When barium hexafluorosilicate (R-3) is calculated with r2SCAN+rVV10, the cell volume per atom is 12.6 Å³ per atom. As measured, BaSiF6 (R-3m) has a volume of 13.08 Å³/atom (diffraction).

When Ti$_{4}$B$_{4}$O (Pmmm) (treated as non-magnetic) is calculated with r²SCAN, the cell volume per atom is 9.7 Å³ per atom.

When intermetallic Ti$_{2}$NiOs (Fm-3m) is calculated with r²SCAN, the cell volume per atom is 14.1 Å³ per atom.

We ran PBE on LuAsS (Pnma) and found that its cell volume per atom is 19.9 Å³ per atom.